crystal & symmetry & case & theory & remark & maximum zone-center phonon frequency (no LO-TO splitting) [cm⁻¹] & experiment \\
\hline
PtFe & Pm-3m, No. 221 & - & PBE & not the ground state; without LO-TO splitting & 159 & - \\
rubidium telluride & P6$_3$/mmc, No. 194 & under an applied pressure of 4.5 GPa & LDA & without LO-TO splitting & 146 & - \\
yttrium orthoaluminate & R32, No. 155 & - & LDA & without LO-TO splitting & 719 & - \\
tin disulfide & - & sheet & PBE & without LO-TO splitting & 345 & - \\
In$_4$As$_3$P & P-43m, No. 215 & under biaxial strain of +2.4% in the (001) plane, other dimensions fixed & PBE & without LO-TO splitting & 260 & - \\
RuCu & R-3m, No. 166 & - & MACE-MPA-0 (machine-learned potential) & without LO-TO splitting & 208 & - \\
2H-lead iodide & - & - & PBE+D3(BJ) & without LO-TO splitting & 111 & PbI2 (P-3m1): highest zone-centre phonon = 93.97 cm⁻¹ (film, Raman spectroscopy) \\
Sc$_2$In$_3$YN$_6$ & Cm, No. 8 & - & PET-OMat-S (machine-learned potential) & without LO-TO splitting & 588 & - \\